Simulation summary

* cubic manganese monotelluride (space group Fm3̄m, cubic), +1.5% biaxial strain in the (111) plane: r2SCAN meta-GGA (remark: not the ground state) magnetization M 2.40 μ_B/atom
* orthorhombic Ge1 Si1 Sn2 (space group Pmm2, orthorhombic): PET-MAD-S 1.6 (machine-learned potential) volume per atom 28.0 Å^3/atom
* rhombohedral tin triphosphide (space group R3̄m, rhombohedral): DFT (PBEsol) volume per atom 20.1 Å^3/atom; vs observed: volume 20.65 Å³/atom (diffraction)
* D019 Ti3Ga (space group P63/mmc): optB88-vdW computed band gap 0.00 eV